Simulation summary

Q: What does r²SCAN give for La5Ge6 (Cmmm)?
A: The bulk modulus is 68 GPa.

Task: estimate the HSE result for zircon (ZrSiO$_4$).
Answer: theoretical least direct gap 6.73 eV and theoretical band gap with spin-orbit coupling 6.45 eV
When it is measured, the band gap is 7.1 eV (estimate from synchrotron-excited luminescence spectra).

Task: estimate the HSE result for hexagonal GeSb4Te7 (P-3m1).
Answer: theoretical least direct gap 0.25 eV and theoretical band gap with spin-orbit coupling 0.06 eV
Experimentally, GeSb4Te7 (amorphous) has an optical gap of 0.5 eV (film, optical transmission).

Task: estimate the r²SCAN result for BaMg$_4$Si$_3$ (P4/mmm).
Answer: volume 22.8 Å³ per atom
Measurements on it find a volume of 22.90 Å³/atom (293 K, diffraction).

Q: What does r²SCAN give for the (0001) surface plane of HfNiGa (P$\bar{6}$2m) (spin-paired calculation)?
A: The surface energy is 2.26 J/m².

Task: estimate the HSE result for Dy3CrS6 (Pnnm).
Answer: density 6.13 g/cm³ and energy above competing phases 2 meV/atom

Task: estimate the HSE result for CaSb$_2$Te$_4$ (R$\bar{3}$m).
Answer: theoretical least direct gap 0.87 eV

Q: What does r²SCAN give for ordered Hf$_{0.5}$Zr$_{2.5}$N$_2$ (C2/m)?
A: The bulk modulus is 192 GPa.

Q: What does r²SCAN give for O3-NaScO$_2$?
A: The volume is 11.6 Å³ per atom.
Experiment gives it a volume of 11.77 Å³/atom (diffraction).

Q: What does r²SCAN give for Tc$_3$Co (P6$_3$/mmc)?
A: The magnetisation μ0M in r2SCAN is 0.12 T.

Q: What does r²SCAN give for Co$_2$AlSi (Fm$\bar{3}$m)?
A: The volume is 10.8 Å³ per atom.

Q: What does GW (G₀W₀@HSE06) give for Ge$_3$Se$_4$ (P2$_1$2$_1$2$_1$) (start: HSE06)?
A: The theoretical band gap is 2.22 eV.